Simulation summary

Hf3NbAlSi3 (Pm) by PET-OMAD-S (machine-learned potential) -> VRH shear modulus G 85.25 GPa, E_VRH 213.4 GPa
cubic RhCo intermetallic (Fd-3m) by r2SCAN -> magnetic moment 1.23 Bohr magnetons per atom
rhombohedral TaSiC2 (R3m) by PBEsol -> density of states within about 0.2 eV of the Fermi energy 0.386 states/eV per atom, average v_F 3.735 10⁵ m/s, isotropically averaged Drude plasma energy 3.862 eV, ω_p (basal plane) 3.842 eV, Drude plasma energy ħω_p along the c axis 3.901 eV, direction-averaged ρλ 14.74 10⁻¹⁶ Ω m²
hexagonal HfIrSi (hafnium iridium silicide) (P-62m) by revTPSS (remark: doubtful: it includes the strain energy of another functional's geometry) -> E_form -1.13 eV/atom
monoclinic ordered ZnTe0.75S0.25 (Cc), P1 ordering, 42% unlike pairs by PET-OMAD-S (machine-learned potential) -> E_form -0.46 eV/atom
rhombohedral Fe3TeO6 (R3) by HSE06 -> maximum atom-resolved spin moment 4.154 μB
alpha-quartz SiO2 (P3221), at 5 GPa by PBE -> volume per atom 11.9 Å³/atom; vs measured: SiO2 (P3221) at ambient pressure: volume 12.55 Å³/atom (diffraction)
trigonal Sn3PtSe8 (tin platinum selenide) (P-3m1), biaxial ε_∥ = -0.8%, (0001) plane by r2SCAN+rVV10 -> unit-cell edge length a 3.771 Å, c-axis length 24.30 Å, density 6.565 g/cm³, mean nearest-neighbour (NN) spacing 2.657 Å, shortest center-to-vertex distance in the Sn coordination polyhedron 2.700 Å, longest Sn–neighbour distance in the first coordination sphere 2.701 Å
monoclinic ordered Sc0.5In0.5N (C2/m), +0.8% [001] uniaxial strain by LDA -> calculated energy gap 1.03 eV
GeH2 (P43212), +2.25% shear strain between [100] and [001] by GLLB-SC -> calculated lowest direct band-gap energy E_dir 2.353 eV
monoclinic In10P8SbAs (Pm) by PET-MAD-S 1.6+D3(BJ) (machine-learned potential) -> compression modulus 63 GPa
YSc2N3 (Immm), +1% uniaxial strain along [100], other dimensions held by PBEsol -> lowest ω_opt(Γ) (< 0 if imaginary) 125.3 1/cm
tetragonal metallic silver (Ag) (I4/mmm) by PBEsol -> density of states within about 0.2 eV of the Fermi energy 0.272 states/eV per atom, average v_F 13.98 10⁵ m/s
monoclinic LuYSi2O7 (C2), +0.8% [001] uniaxial strain by r2SCAN -> longest Y–neighbour distance in the first coordination sphere 2.344 Å, mean strain normal to the load axis -0.271 %
trigonal Cr2WMoN4 (chromium tungsten molybdenum nitride) (P3m1), P3m1 ordering, 4% unlike pairs by r2SCAN+rVV10 (remark: doubtful: it includes the strain energy of another functional's geometry) -> E_form -0.48 eV/atom
α-quartz-type carbon dioxide, under 10 GPa by PBEsol (remark: without LO-TO splitting) -> highest phonon wavenumber at q = 0 (without LO–TO splitting) 1218 1/cm; vs measured: CO2 (alpha-CO2 (cubic), Pa-3): highest zone-centre phonon 2344 cm⁻¹ (film, 65 K, infrared transmission spectroscopy)
tetragonal CoRh4Al5 intermetallic (P4/m), under 5 GPa by PBEsol -> unit-cell edge length a 6.529 Å, c-axis length 2.930 Å, density 8.050 g/cm³, mean nearest-neighbour (NN) spacing 2.503 Å, shortest center-to-vertex distance in the Co coordination polyhedron 2.473 Å, longest Co–neighbour distance in the first coordination sphere 2.473 Å
trigonal MoTaSe3Te (P3m1) by rev-vdW-DF2 -> E_form -0.58 eV/atom
rhombohedral ZrSn3S8 (zirconium tin sulfide) (R-3m), biaxial ε_∥ = +3%, (0001) plane by LDA -> calculated energy gap 0.42 eV
cubic Mn3Ge (manganese germanide) (Pm-3m) by PBE -> density of states within about 0.2 eV of the Fermi energy 1.158 states/eV per atom, average v_F 1.865 10⁵ m/s, spin polarization ratio near the Fermi energy 53.10 %, maximum atom-resolved spin moment 1.731 μB, ΔE relative to P63/mmc 14.83 meV atom⁻¹; vs measured: ordered moment 0.87 μB (powder, for Mn, saturation magnetisation per Mn)
tetragonal Sr2RuNbO6 (strontium ruthenium niobium oxide) (P4/mmm) by r2SCAN (remark: doubtful) -> density of states within about 0.2 eV of the Fermi energy 0.143 states/eV per atom, spin polarization ratio near the Fermi energy -90.19 %, maximum atom-resolved spin moment 0.613 μB
trigonal K3Cl2Br (P-3m1), +2% (0001) biaxial strain, out-of-plane dimension fixed by PBE -> hole eff. mass (directional harmonic avg.) 1.485 mₑ
VSnS2Se2, sheet, +1.5% uniaxial strain in its plane, at right angles to a shortest lattice vector by PBE -> magnetic moment 0.14 Bohr magnetons per atom
orthorhombic Ni2W2CS (Pmn21) by SevenNet-0 (machine-learned potential) -> volume per atom 11.8 Å³/atom
rhombohedral copper chromium disulfide (CuCrS2) (R3m), biaxial ε_∥ = +3%, (0001) plane by LAK -> magnetic moment 0.75 Bohr magnetons per atom
rhombohedral ordered In0.5Ga0.5P (R3m), biaxial ε_∥ = +2%, (0001) plane by r2SCAN+D4 -> average electron effective mass 0.08 mₑ; vs measured: In0.5Ga0.5P (alloy, F-43m): electron mass 0.092 m_e (film, optically detected cyclotron resonance)
Ti2MoN3 (P-3m1), at 1.5 GPa by WC -> density of states within about 0.2 eV of the Fermi energy 0.510 states/eV per atom
tetragonal Sr2H2ClBr (P4mm), under 4 GPa by HSE06@PBE -> calculated lowest direct band-gap energy E_dir 4.723 eV
trigonal Au4CuAgSn6 intermetallic (P3m1), +1.5% axial strain along [0001] at fixed cross-section by PBEsol (remark: doubtful) -> energy difference ΔE with respect to the unstrained lattice 2.443 meV atom⁻¹
tetragonal Ca2K2AsP (P4mm) by PBE -> second-order elastic constant C33 38.44 GPa, second-order elastic constant C44 5.95 GPa, VRH Poisson's ratio 0.297, isotropic aggregate V_P 4.124 km/s, v_t (polycrystal) 2.215 km/s, Debye temperature Θ_D from the average sound velocity 229.8 K
Ga3Al3N5As (Cm) by PBE+D4 -> volume per atom 12.6 Å³/atom
NbV3O8 (Cm) by PBEsol -> unit-cell edge length a 12.03 Å, unit cell dimension b 3.775 Å, c-axis length 6.470 Å, density 4.408 g/cm³, mean nearest-neighbour (NN) spacing 1.844 Å, conventional unit cell angle β 106.6 deg